{"formula": "titanium platinum silicide (Ti3PtSi4)", "sg": "Pm", "case": "(010)-plane biaxial strain: -0.75%", "xc": "PET-OMAD-S (machine-learned potential)", "atomic volume [Å^3/atom]": 14.4}
{"formula": "intermetallic TaMn4Al8", "sg": "I4/mmm", "xc": "r2SCAN", "remark": "doubtful: it includes the strain energy of another functional's geometry", "ΔEf [eV per atom]": -0.15}
{"formula": "Co3InN", "sg": "Pm-3m", "case": "spins ferromagnetic", "xc": "PBEsol", "atomic volume [Å^3/atom]": 10.9}
{"formula": "hafnium zirconium vanadium nitride (HfZrVN3)", "sg": "P3m1", "case": "applied [11-20]–[0001] shear of +2.25%", "xc": "r2SCAN", "remark": "doubtful", "theoretical energy gap [eV]": 0.00}
{"formula": "Sn4Se5S3", "sg": "Cm", "case": "-1% biaxial strain in the (010) plane", "xc": "PET-MAD-S 1.6 (machine-learned potential)", "atomic volume [Å^3/atom]": 25.3}
{"formula": "ordered In0.5Ga0.5Te", "sg": "I4/mcm", "xc": "PBE", "remark": "doubtful: it includes the strain energy of another functional's geometry", "ΔEf [eV per atom]": -0.37}
{"formula": "B1 ZrC", "observed": "formation enthalpy = -48.5 kcal/mol (298 K)", "xc": "LDA", "ΔEf [eV per atom]": -0.96}
{"formula": "Ge4Si", "sg": "C2/m", "observed": "Ge0.8Si0.2 (alloy, Fd-3m): band gap = 0.86 eV (single crystal)", "xc": "PBE", "theoretical energy gap [eV]": 0.26}
{"formula": "B2 ScAl", "sg": "Pm-3m", "case": "-2.4% biaxial strain in the (001) plane", "xc": "PBE", "N(E) within ~0.2 eV of EF [states/eV per atom]": 0.436, "mean carrier speed at the Fermi energy [10⁵ m/s]": 4.433, "strain energy [meV per atom]": 3.636, "average of the two in-plane principal stresses (tension taken as positive) [GPa]": -1.023}
{"formula": "strontium copper germanide (SrCu2Ge2)", "sg": "I4/mmm", "observed": "a = 4.28, c = 10.31 Å", "xc": "PBEsol", "volumetric mass density [g cm⁻³]": 6.633, "⟨dNN⟩ [angstrom]": 2.609, "unit-cell parameter a [angstrom]": 4.219, "cell parameter along the c axis [angstrom]": 10.12, "average distance from the Sr site to its 16 nearest neighbors [angstrom]": 3.272}
{"formula": "9R Li", "sg": "R-3m", "case": "uniaxial strain ∥ [0001]: +1%", "xc": "PBEsol", "N(E) within ~0.2 eV of EF [states/eV per atom]": 0.495, "mean carrier speed at the Fermi energy [10⁵ m/s]": 7.713}
{"formula": "silver gold oxide (AgAuO)", "sg": "Cmme", "xc": "PBEsol", "ΔEf [eV per atom]": 0.00}
{"formula": "SrH4O3", "sg": "Pmc21", "case": "(100)-plane biaxial strain: +0.8%", "xc": "optB88-vdW", "remark": "doubtful", "harmonic mean of the directional hole effective masses [m₀]": 3.073}
{"formula": "B2NP", "sg": "R3m", "xc": "PBE", "harmonic mean of the directional hole effective masses [m₀]": 0.300, "polycrystalline shear modulus in the Voigt-Reuss-Hill approximation [GPa]": 182.9, "VRH Young's modulus [GPa]": 426.6, "elastic constant C11 [GPa]": 424.9, "elastic constant C12 [GPa]": 99.24}
{"formula": "ferroelectric LiNbO3", "sg": "R3c", "case": "-1.5% biaxial strain in the (0001) plane", "xc": "PET-MAD-S 1.6 (machine-learned potential)", "min. optical phonon freq. at Γ (imag. as negative) [cm-1]": 165.1}
{"formula": "chromium niobium sulfide (CrNbS4)", "sg": "Cmmm", "case": "AFM, alternating (001) planes", "xc": "PBEsol", "magnetic moment per atom [μB/atom]": 0.00}
{"formula": "CdI2-type HfSe2", "case": "(0001)-plane biaxial strain: -3%", "xc": "PBE+D3(BJ)", "min. optical phonon freq. at Γ (imag. as negative) [cm-1]": 106.3}
{"formula": "barium lead ruthenium oxide (BaPbRu2O6)", "sg": "Imm2", "xc": "PBE", "magnetic moment per atom [μB/atom]": 0.38}
{"formula": "rock-salt SnSe", "sg": "Fm-3m", "observed": "volume = 27.27 Å³/atom (diffraction)", "xc": "optB88-vdW", "atomic volume [Å^3/atom]": 28.8}
{"formula": "intermetallic CoPd", "sg": "P-3m1", "observed": "CoPd (alloy, Fm-3m): ordered moment = 2 μB (for Co, neutron diffuse scattering)", "xc": "LDA", "N(E) within ~0.2 eV of EF [states/eV per atom]": 1.206, "spin polarisation near the Fermi level [%]": -48.62, "highest spin moment of any atom [Bohr magnetons]": 1.756}
{"formula": "Li2AgHF2", "sg": "P-3m1", "case": "(0001)-plane biaxial strain: +1.5%", "xc": "WC", "remark": "doubtful", "N(E) within ~0.2 eV of EF [states/eV per atom]": 0.070}
{"formula": "intermetallic Fe4Co", "sg": "Fmmm", "case": "(001)-plane biaxial strain: +2%", "xc": "PBEsol", "unit-cell parameter a [angstrom]": 2.850, "unit-cell parameter b [angstrom]": 4.044, "cell parameter along the c axis [angstrom]": 19.53, "volumetric mass density [g cm⁻³]": 8.329, "⟨dNN⟩ [angstrom]": 2.414, "minimum first-shell distance around Co [angstrom]": 2.406}
{"formula": "Sn2Si6C7Ge", "sg": "P3m1", "case": "(0001)-plane biaxial strain: +1.6%", "xc": "GFN1-xTB (tight binding)", "N(E) within ~0.4 eV of EF [states/eV per atom]": 0.038, "strain energy [meV per atom]": 7.133, "average of the two in-plane principal stresses (tension taken as positive) [GPa]": 5.373}
{"formula": "niobium titanium tungsten oxide (Nb2TiWO8)", "sg": "Cm", "xc": "r2SCAN", "minimum first-shell distance around Ti [angstrom]": 1.831, "largest Ti–ligand distance in the first coordination shell [angstrom]": 2.274}